Calculated properties

DFT-LDA gives FePtNi (space group I4mm) a density of states within about 0.2 eV of the Fermi level of 0.946 states/eV per atom, a mean Fermi velocity of 3.516 10⁵ m/s, a spin polarisation near the Fermi level of -27.51 % and a largest spin moment on one atom of 2.586 μB.

HSE06+D3(BJ) gives HfSe3 (space group P21/m) (+1.5% strain along the [010] axis, no transverse cell relaxation) a theoretical band gap of 0.77 eV. In experiments on unstrained HfSe3 (P21/m), the band gap is 1.02 eV.

r²SCAN predicts that ZrGe2O6 (space group P-31m) (+4.5% [11-20]/[0001] shear strain) has a mean distance to the nearest neighbour of 1.901 Å, a shortest distance from Zr to its first shell of neighbours of 2.076 Å and a longest distance from Zr to its first shell of neighbours of 2.155 Å.

PET-OMat-S (machine-learned potential) predicts that Ba2HfZrO6 (space group Fm-3m) (at 5 gigapascals) has a volume of 14.6 Å³/atom.

r²SCAN+SOC predicts that beta-PbO2 (space group P42/mnm) has a volume of 14.1 Å³/atom. Experimentally, it has a volume of 13.88 Å³/atom (diffraction).

GGA-PBEsol predicts that RbLiGa2S4 (space group I-4) has a lowest optical phonon at the zone centre (negative if imaginary) of 62.70 cm⁻¹, a mean electronic relative permittivity of 4.983, a long-wavelength refractive index (mean over directions) of 2.232 and a birefringence (extraordinary less ordinary index) of -0.071.

GGA-PBEsol predicts that KLiB2O4 (space group I-4) has a hole mass (harmonic mean over directions) of 2.103 m_e and a highest zone-centre vibration of the computed cell of 966.3 cm⁻¹.

HSEsol predicts that CuAlSeS (space group Cm) has an energy of mixing from CuAlSe2 and CuAlS2 in the P3m1 structure of 14.67 meV/atom.

GLLB-SC predicts that Ba3SSe2 (space group Immm) has a hole mass (harmonic mean over directions) of 0.622 m_e.

MGGAC gives MgPd2Cd3 (space group P6/mmm) (keeping the MgPd2Zn3 lattice) a density of states within about 0.2 eV of the Fermi level of 0.319 states/eV per atom.

DFT-LDA predicts that B7NP6 (space group I-4m2) (-3.6% uniaxial strain along [001]) has a theoretical band gap of 0.35 eV.

MS1 gives BaRaPd2O6 (space group P3m1) an energy of formation of -1.65 eV/atom.

GGA-PBEsol predicts that AgHg2GaSe4 (space group I-42m) (remark: without LO-TO splitting) has a top optical phonon of 229 cm-1.

GGA-PBEsol predicts that Mg2PbSeS2 (space group C2/m) has a hole mass (harmonic mean over directions) of 0.374 m_e, a shear modulus (Hill average) of 37.10 GPa, a Young's modulus (Hill average) of 93.80 GPa, a highest zone-centre vibration of the computed cell of 325.2 cm⁻¹, an energy of mixing from Mg2PbS3 and Mg2PbSe3 in the P-3m1 structure of 5.609 meV/atom and a Poisson's ratio (Hill average) of 0.264.

PET-OMat-S+D3(BJ) (machine-learned potential) gives 2H-WSe2 (space group P63/mmc) (+3% shear strain between [11-20] and [0001]) a mean lattice thermal conductivity at 300 K of 33.20 W/(m K), a lattice thermal conductivity across the c axis at 300 K of 48.83 W/(m K), a lattice thermal conductivity along the c axis at 300 K of 1.960 W/(m K) and a mean lattice thermal conductivity at 300 K with a single isotope of each element of 36.03 W/(m K). Measurements on unstrained WSe2 (P63/mmc) find a thermal conductivity of 40 W/(m K) (in the basal plane, 295 K, time-domain thermoreflectance) and a thermal conductivity of 2.45 W/(m K) (along c, 295 K, time-domain thermoreflectance).

HSE gives Y3PtNi2 (space group P4/mmm) (remark: without LO-TO splitting) a top optical phonon of 179 cm-1.